First-principles data

Task: estimate the r2SCAN meta-GGA result for Ca16OsSi7O32 (space group #8).
Answer: incompressibility 96 GPa

Task: estimate the r2SCAN meta-GGA result for BaPd5Si2 (space group #71).
Answer: incompressibility 95 GPa

Q: What does r2SCAN meta-GGA give for CaAg5In7 (space group Imm2)?
A: The incompressibility is 65 GPa.

Task: estimate the r2SCAN meta-GGA result for Ti2MoHg (space group #123).
Answer: incompressibility 144 GPa

Task: estimate the r2SCAN meta-GGA result for Hf4ZnN2 (space group #63).
Answer: incompressibility 192 GPa

Task: estimate the r²SCAN+rVV10 result for 1T-ZrS2.
Answer: incompressibility 37 GPa
Measurements on it find a bulk modulus of 32.7 GPa (powder, synchrotron XRD without pressure medium).

Task: estimate the r²SCAN+rVV10 result for β-GeSe2.
Answer: incompressibility 14 GPa

Q: What does r2SCAN meta-GGA give for Sc4CoNi2 (space group I4/mmm)?
A: The incompressibility is 85 GPa.